Calculated properties

Formula; Space group; Case; observed; Theory; Result
2H-InAs; -; -1% [1-100] uniaxial strain; "unstrained InAs (wurtzite, P63mc): a = 4.274 Å; unstrained InAs (zincblende, F-43m): density 5.7 g/cm³ (298 K)"; PBE; "lattice constant a 4.340 angstrom; lattice parameter c 7.186 angstrom; mass per unit volume 5.338 g/cc; ⟨dNN⟩ 2.669 angstrom; shortest As–neighbor distance in the first coordination shell 2.669 angstrom; longest As bond length in the first coordination shell 2.686 angstrom"
hexagonal SnMoS4; P-6m2, hexagonal; (0001) biaxial strain, ε = -1.2%; -; rev-vdW-DF2; "lattice constant a 3.345 angstrom; lattice parameter c 12.14 angstrom; mass per unit volume 4.838 g/cc; ⟨dNN⟩ 2.499 angstrom; shortest Sn–neighbor distance in the first coordination shell 2.544 angstrom; longest Sn bond length in the first coordination shell 2.544 angstrom"
monoclinic Mn2SO4F2; C2/c, monoclinic; -; -; PBE+U; "lattice constant a 12.18 angstrom; b-axis lattice constant 4.466 angstrom; lattice parameter c 8.075 angstrom; β (conventional cell) 114.4 degrees"
hexagonal AlGa3B4N4P4; P-6m2, hexagonal; (0001) biaxial strain, ε = +1%; -; PBE+D3(BJ); "lattice constant a 6.441 angstrom; lattice parameter c 6.661 angstrom; mass per unit volume 3.187 g/cc; ⟨dNN⟩ 1.852 angstrom; shortest Ga–neighbor distance in the first coordination shell 1.868 angstrom; longest Ga bond length in the first coordination shell 1.873 angstrom"
cubic Au3Ge; Fm-3m, cubic; under 15 GPa; -; r²SCAN; "lattice constant a 6.388 angstrom; mass per unit volume 16.90 g/cc; ⟨dNN⟩ 2.766 angstrom; shortest Ge–neighbor distance in the first coordination shell 2.766 angstrom; longest Ge bond length in the first coordination shell 2.766 angstrom; (V − V0)/V0 -8.790 %"
trigonal BaSnCO; P3m1, trigonal; under 4 GPa; -; PBEsol; "lattice constant a 3.712 angstrom; lattice parameter c 6.458 angstrom; mass per unit volume 6.122 g/cc; ⟨dNN⟩ 2.198 angstrom; shortest Ba–neighbor distance in the first coordination shell 2.384 angstrom; longest Ba bond length in the first coordination shell 2.384 angstrom"
trigonal HfZr2CN2; P3m1, trigonal; -; -; r²SCAN; "lattice constant a 3.258 angstrom; lattice parameter c 7.975 angstrom; mass per unit volume 9.084 g/cc; ⟨dNN⟩ 2.286 angstrom"
tetragonal K6O2BrI; P4/mmm, tetragonal; -; -; PBE; "lattice constant a 5.331 angstrom; lattice parameter c 10.66 angstrom; mass per unit volume 2.594 g/cc; ⟨dNN⟩ 2.877 angstrom"
Pb2HfZrO6; R3m; +1% uniaxial strain along [11-20]; -; PBEsol; "lattice constant a 5.843 angstrom; lattice parameter c 14.48 angstrom; mass per unit volume 9.018 g/cc; ⟨dNN⟩ 2.108 angstrom; shortest Zr–neighbor distance in the first coordination shell 2.032 angstrom; longest Zr bond length in the first coordination shell 2.176 angstrom"
B2 RuAl; Pm-3m, cubic; +1% [111] uniaxial strain; "unstrained RuAl (Pm-3m): a = 2.992 Å (quoted from Fleischer et al.); unstrained RuAl (B2, Pm-3m): density 7.95 g/cm³"; PBE; "lattice constant a 3.008 angstrom; mass per unit volume 7.813 g/cc; ⟨dNN⟩ 2.598 angstrom; shortest Ru–neighbor distance in the first coordination shell 2.598 angstrom; longest Ru bond length in the first coordination shell 2.627 angstrom; average lateral strain -0.245 %"
orthorhombic Ga2AlN3; Imm2, orthorhombic; -; -; PBE; "lattice constant a 3.182 angstrom; b-axis lattice constant 9.547 angstrom; lattice parameter c 4.495 angstrom; mass per unit volume 5.068 g/cc; ⟨dNN⟩ 1.924 angstrom"
monoclinic MnVO4; P21/c, monoclinic; (010) biaxial strain, ε = +0.8%; -; PBE; "lattice constant a 5.403 angstrom; b-axis lattice constant 4.494 angstrom; lattice parameter c 5.440 angstrom; mass per unit volume 4.718 g/cc; ⟨dNN⟩ 1.898 angstrom; shortest O–neighbor distance in the first coordination shell 1.879 angstrom"